First-principles data

hybrid DFT (HSE06) predicts that Fe6Co2PtNi (P4mm) has a volume of 12.5 Å³ per atom. PET-MAD-S 1.6 (machine-learned potential) predicts that 21R-silicon carbide (uniaxially strained by -1% along [1-100]) has a volume of 10.3 Å³ per atom. Experimentally, unstrained SiC (P3m1) has a volume of 10.34 Å³/atom (diffraction). PET-OMat-S (machine-learned potential) gives Ca2CuGe2 (C2/m, no. 12) (uniaxially strained by -0.5% along [100]) a volume of 21.6 Å³ per atom. HISS predicts that ZnF2 (Fm-3m) has a volume of 10.3 Å³ per atom. In experiments on ZnF2 (P42/mnm), the volume is 11.56 Å³/atom (293 K, diffraction).